Simulation summary

Crystal; Symmetry; Case; Theory; Remark; Result; experiment
Ruddlesden–Popper Sr3Ti2O7; -; In substitutional on Sr (In(Sr)) (12-fold site), 1/6 substitution; PBEsol; doubtful; "total spin magnetic moment of the cell 0.375 Bohr magnetons; maximum local spin moment 0.157 Bohr magnetons"; -
triclinic BiIn2Sb3Te9; P1; neutral F interstitial (F(i)), 30-atom simulation cell, with respect to the elemental phases; rVV10; -; formation energy -2.4 eV; -
RuAl2; Fddd; (001) surface, 4.4 Å film; HSE06; -; theoretical electronic band gap 0.0 eV; bulk RuAl2 (Fddd): band gap = 0.3 eV (polycrystal, 95% dense, Arrhenius fit of resistivity above 500 K)
L21 MnCo2Si; -; Ru substitutional on Mn (Ru(Mn)), 1/8 substitution; r2SCAN; -; "lattice constant a 5.612 Å; ⟨d⟩ from the doped site to its 8 NNs 2.439 Å; change in average atomic volume 1.540 %"; -
Y3ScIn4; -; thin (110)-oriented layer, approx. thickness 10 Å, Zn instead of the outermost In; r2SCAN; -; DOS within ~0.2 eV of EF 0.979 states/eV per atom; -
K2NiF4-type barium orthostannate; -; -; HSE06; -; "theoretical widest band gap in the vicinity of the Fermi level 4.378 eV; theoretical gap between the highest occupied and lowest unoccupied levels 4.378 eV"; -
monoclinic AlPSe3; C2/m; neutral missing Se atom (V(Se)) (next to 2 Al and 1 P), calculated in a cell of 30 atoms; PBEsol+D3; doubtful: the moment doesn't fit the electron count, so bands are partly filled on this k-mesh; "total spin magnetic moment of the cell 1.001 Bohr magnetons; maximum local spin moment 0.641 Bohr magnetons"; -
(110)-oriented tetragonal ScAg8 surface; I4/mmm; 12.2 Å slab; HSE06; doubtful: it includes the strain energy of another functional's geometry; surface energy γ 0.8 J m⁻²; -